Computed values

indium gallium nitride (InGaN$_{2}$) (R3m) / PBEsol on HSE06 bands+SOC / direction-averaged μ$_{e}$ at 300 K 2605 cm2/V·s / in-plane (basal) electron mobility at 300 K 2502 cm2/V·s / electron mobility along the c axis at 300 K 2810 cm2/V·s / orientation-averaged mobility of holes at 300 K 84.33 cm2/V·s / hole mobility perpendicular to the c axis at 300 K 109.5 cm2/V·s / 300 K hole mobility along the crystallographic c axis 34.02 cm2/V·s
wurtzite magnesium selenide (P6$_{3}$mc), at 3 GPa / PBEsol / relative change in volume ΔV/V$_{0}$ -5.431 %
intermetallic Li$_{3}$La (Pm-3m) / PET-OMAD-S (machine-learned potential) / V/N 27.2 Å^3/atom
zirconium niobium carbide (ZrNbC$_{2}$) (P-3m1) / r2SCAN / formation enthalpy -0.42 eV per atom
hexagonal molybdenum phosphide, -0.8% uniaxial strain along [0001] / PET-OMAD-S (machine-learned potential) / V/N 14.1 Å^3/atom [experiment: unstrained MoP (P-6m2): volume 14.35 Å³/atom (diffraction)]
antifluorite rubidium telluride (Fm-3m) / PBEsol / G$_{H}$ 5.68 GPa / E$_{VRH}$ 14.84 GPa / elastic stiffness c11 21.09 GPa / elastic stiffness c12 8.58 GPa / elastic stiffness c44 5.33 GPa
sulvanite copper niobium selenide (P-43m) / PBEsol / unit-cell parameter a 5.600 Å / crystallographic density D$_{x}$ 5.667 g/cm³ / ⟨d$_{NN}$⟩ 2.433 Å [experiment: a = 5.654 Å (powder)]
intermetallic KLi$_{3}$ (Fm-3m) / SCAN (remark: doubtful: the cell and its end members may not have kept one structure) / mixing energy relative to K and Li in the Im-3m structure 159.4 meV per atom
intermetallic TiNbRu$_{2}$ (P4/mmm) / PBE / V/N 15.3 Å^3/atom
L12 LuAl$_{3}$ / PET-OMat-S (machine-learned potential) (remark: without LO-TO splitting) / highest Γ-point phonon frequency 272 cm-1
intermetallic NiAgRu$_{2}$ (P4/mmm) / PET-OMat-S (machine-learned potential) / V/N 13.9 Å^3/atom
galena (lead sulfide) (Fm-3m) / LAK / V/N 28.4 Å^3/atom [experiment: volume 25.98 Å³/atom (200 K, diffraction)]